WC gives Ga<sub>2</sub>BaB<sub>2</sub>Se<sub>7</sub> (R32) a ΔE<sub>f</sub> of -0.45 eV atom⁻¹.
r2SCAN+D4+SOC gives C12H8AuN5O3 (C2, No. 5) (-0.75% isotropic strain within the (001) plane) an atomic volume of 11.2 Å^3/atom.
DFT (PBEsol) gives FeSi<sub>5</sub> (I4/mcm) (-2% biaxial strain in the (001) plane) an atomic volume of 12.5 Å^3/atom.
optB86b-vdW gives AgCuIn4 (C2/m) (remark: doubtful: it includes the strain energy of another functional's geometry) a ΔE<sub>f</sub> of 0.04 eV atom⁻¹.
evGW@r2SCAN predicts that Ge<sub>3</sub>SiC<sub>4</sub> (P-6m2) (+2% uniaxial strain along [11-20]) has a computed direct band gap of 2.171 eV.
DFT (PBEsol) predicts that Mn4Pd3Ni (I4/mmm) has a bulk modulus B<sub>0</sub> of 157 GPa.
MS-B86bl predicts that Hf3Si2 (P4/mbm) has an atomic volume of 17.9 Å^3/atom.
WC predicts that Mg3Hg2STe4 (R3m) (+3% uniaxial strain along [1-100]) has an atomic volume of 32.4 Å^3/atom.
PET-OMat-S (machine-learned potential) predicts that Ti<sub>2</sub>SbBi (R-3m) has an elastic stiffness constant C<sub>44</sub> of 41.11 GPa, a Poisson's ratio (Voigt–Reuss–Hill average) of 0.354, a longitudinal acoustic velocity (polycrystalline average) of 3.745 km/s, a shear sound speed (polycrystalline) of 1.779 km/s and a Debye temperature derived from elastic moduli of 209.2 K.
r2SCAN meta-GGA gives In<sub>3</sub>Pd<sub>4</sub> (R-3) (+0.75% uniaxial strain along [1-100]) an atomic volume of 17.2 Å^3/atom.
vdW-DF2 predicts that RbNCO (R3m) has an atomic volume of 23.2 Å^3/atom.
rSCAN predicts that AlGaSTeSe (P1) (-1.5% biaxial strain in the (100) plane) has an atomic volume of 26.1 Å^3/atom.
DFT (PBEsol) gives CoPtPd2Si5 (P3m1) a DOS within ~0.2 eV of E<sub>F</sub> of 0.386 states/eV per atom.
r2SCAN meta-GGA predicts that Ni2Cu3Pt3Al2 (Pm) has a net spin moment of 0.16 μB/atom.
B3LYP predicts that BiAs<sub>3</sub>Se<sub>6</sub> (P2<sub>1</sub>/m) (-0.75% biaxial strain in the (001) plane) has a computed direct band gap of 1.787 eV.
DFT (PBEsol) gives VC (P6<sub>3</sub>/mmc) (started as wurtzite) a ΔE<sub>f</sub> of -0.35 eV atom⁻¹. When VC (B1, Fm-3m) is measured, the formation enthalpy is -105.1 kJ/mol (298 K).
r2SCAN meta-GGA gives ZnFeGe<sub>2</sub>O<sub>6</sub> (R3) an atomic volume of 10.0 Å^3/atom.
PBEsol+SOC predicts that Au<sub>2</sub>Ba (P6/mmm) (on the lattice of BaGe2) (remark: doubtful) has an average band velocity magnitude at E<sub>F</sub> of 4.992 10⁵ m/s.
OFR2 predicts that NbC (P-6m2) has an atomic volume of 11.5 Å^3/atom. As measured, NbC (Fm-3m) has a volume of 11.16 Å³/atom (diffraction).
PBEsol+DMFT gives Ti6IrPd (Pm-3) a computed bandgap energy of 0.00 eV.
PET-MAD-S 1.6 (machine-learned potential) gives TlScF<sub>6</sub> (R-3) a ΔE<sub>f</sub> of -3.13 eV atom⁻¹.
HSE06 hybrid DFT predicts that PuSn3 (Pm-3m) (remark: not the ground state) has an atomic volume of 25.3 Å^3/atom. In the lab, PuSn3 (Pm-3m) shows a volume of 24.81 Å³/atom (diffraction).
r2SCAN+SOC gives In<sub>2</sub>Cu<sub>2</sub>Pd<sub>3</sub> (R-3m) (-1% biaxial strain in the (0001) plane) a DOS within ~0.2 eV of E<sub>F</sub> of 0.336 states/eV per atom.
SOGGA11 gives HgFeLa<sub>2</sub>O<sub>6</sub> (R-3) (R-3 order with 57% unlike pairs) (remark: doubtful) a DOS within ~0.4 eV of E<sub>F</sub> of 0.405 states/eV per atom, a spin polarisation near the Fermi level of -91.63 % and a max. atomic spin moment m<sub>s</sub> of 1.726 Bohr magnetons.